Calculated properties

- indium monotelluride (InTe) [P6₃/mmc, no. 194], 2D slab, number of layers: 1: HSE06@PBE calculated smallest direct gap 2.276 eV [measured: InTe (P63/mmc): band gap = 2.1 eV (film, 1 layer, scanning tunnelling spectroscopy)]
- niobium diantimonide (NbSb₂) [C2/m, no. 12], W at the Nb position (W_Nb), dopant: W, 8.33%: GGA-PBE density of states within about 0.4 eV of the Fermi level 0.283 states/eV per atom
- Si₅C [I-4m2, no. 119], neutral vacancy on the Si sublattice (V_Si) (site 2 of 3), 54-atom supercell, Si-rich conditions: r2SCAN+D4 formation energy 1.30 eV
- LuZrPt₃Au [Cm, no. 8]: GGA-PBEsol (remark: doubtful: it includes the strain energy of another functional's geometry) formation energy -0.94 eV/atom
- Al3InGa2P2Sb4 [C2]: GGA-PBEsol calculated band gap 0.25 eV
- Cs₂HF [R-3m, no. 166]: GGA-PBEsol lattice constant a 4.301 Å, lattice constant c 21.22 Å
- Ge9SnSi2 [Cm]: HSEsol calculated band gap 0.66 eV
- chalcopyrite copper gallium diselenide, Sn at the Ga position (Sn_Ga), substituted fraction x = 1/8: MACE-MPA-0+D3(BJ) (machine-learned potential) substitution energy 1.03 eV
- ordered Sn₀.₅Ge₀.₂₅Si₀.₂₅ [R3m, no. 160], (11-20) facet, H-terminated 6.4 Å slab: r²SCAN (remark: doubtful: it includes the strain energy of another functional's geometry) surface energy relative to the bulk and H2 molecules 0.156 J/m²
- K₂PdH₄ [I4/mmm, no. 139]: r²SCAN volume 18.1 Å³/atom
- WVS4 [P-6m2], Ta substituting for W, 1 in 4: r²SCAN (remark: doubtful: it includes the strain energy of another functional's geometry) substitution energy -0.76 eV
- W2MoS6, Bi substituting for W (site 1 of 2) in a sheet, 16.7% Bi: GGA-PBEsol work function 5.50 eV
- orthorhombic nickel germanide: DFT-LDA density of states within about 0.2 eV of the Fermi level 0.297 states/eV per atom
- Hf₅Zr [P-6m2, no. 187]: r²SCAN density of states within about 0.4 eV of the Fermi level 0.778 states/eV per atom
- ordered W₀.₅Mo₀.₅Te₂ [Pm, no. 6], 2D slab, number of layers: 1: PBE+D3(BJ) cleavage energy 0.57 J/m2
- WMoTeS₃, 2D slab: HSEsol calculated band gap 2.08 eV
- hafnium pentatelluride (HfTe₅) [Cmcm, no. 63]: PBE+D3(BJ) volume 31.7 Å³/atom [measured: volume = 32.95 Å³/atom (diffraction)]
- zeta-Fe2N-type ditungsten carbide, (001) facet, d_slab = 5.2 Å: r²SCAN work function 3.99 eV [measured: W2C (phase not stated): work function = 3.8 eV]
- TiSnS₂Se₂ [P2/m, no. 10]: r2SCAN+rVV10 (remark: doubtful: it includes the strain energy of another functional's geometry) formation energy -0.90 eV/atom
- ordered SnS₁.₇₅Se₀.₂₅ [Pm, no. 6], P at the S position (P_S) (site 5 of 5), dopant: P, 7.14%: PBE+D3 (remark: doubtful: the moment doesn't fit the electron count, so bands are partly filled on this k-mesh) net spin moment of the cell 0.630 μB, largest spin moment on one atom 0.290 μB
- strontium cerate (SrCeO₃) [P3m1, no. 156], Sc at the Sr position (Sc_Sr), substituted fraction x = 1/6: HSE06+D3(BJ) calculated widest gap near the Fermi level 2.711 eV, calculated gap between filled and empty levels 0.000 eV, net spin moment of the cell 1 μB, largest spin moment on one atom 0.331 μB
- NbTi₃Si₄ [Pmmm, no. 47], Hf at the Ti position (Hf_Ti) (site 1 of 3), +1% biaxial strain in the (001) plane (indexed on the ordered cell), 16.7% Hf doping: GGA-PBE density of states within about 0.4 eV of the Fermi level 0.581 states/eV per atom
- MgPb [P4/mmm, no. 123], (110) facet, d_slab = 10.4 Å: DFT-LDA work function 4.07 eV
- Hf₂ZrCN₂ [P3m1, no. 156], neutral native N interstitial (Nᵢ), cell size N_atoms = 24: GGA-PBEsol density of states within about 0.4 eV of the Fermi level 0.230 states/eV per atom
- Cd₂ZnTe₃ [Imm2, no. 44], (100) facet, d_slab = 4.5 Å: SevenNet-0 (machine-learned potential) surface energy 0.13 J/m2
- ordered Sn₀.₇₅Ge₀.₂₅O₂ [Cmmm, no. 65], neutral vacancy on the O sublattice (V_O) (site 1 of 3), cell size N_atoms = 24: GGA-PBE calculated widest gap near the Fermi level 1.069 eV, calculated gap between filled and empty levels 1.069 eV
- ordered Sc₀.₅Ga₀.₅N [P3m1, no. 156], (11-20) facet, d_slab = 6.7 Å: r²SCAN electron affinity 2.24 eV
- In₂GaPAs₂ [Imm2, no. 44]: PET-OMat-S (machine-learned potential) longitudinal speed of sound in a polycrystal 4.357 km/s, transverse speed of sound in a polycrystal 2.459 km/s, elastic Debye temperature 273.2 K
- ordered Si₀.₅Ge₀.₅C [P-4m2, no. 115], neutral vacancy on the C sublattice (V_C) (next to 4 Si), cell size N_atoms = 32: r²SCAN calculated widest gap near the Fermi level 1.265 eV, calculated gap between filled and empty levels 0.000 eV
- InGaBAs₃ [P3m1, no. 156]: PET-OMAD-S (machine-learned potential) formation energy 0.08 eV/atom
- AlGa₅Se₅S, 2D slab: GGA-PBEsol (remark: doubtful) electron affinity 3.65 eV
- HfZr4 [P-6m2], neutral Zr-on-Hf antisite, 40-atom cell: GGA-PBEsol density of states within about 0.4 eV of the Fermi level 1.121 states/eV per atom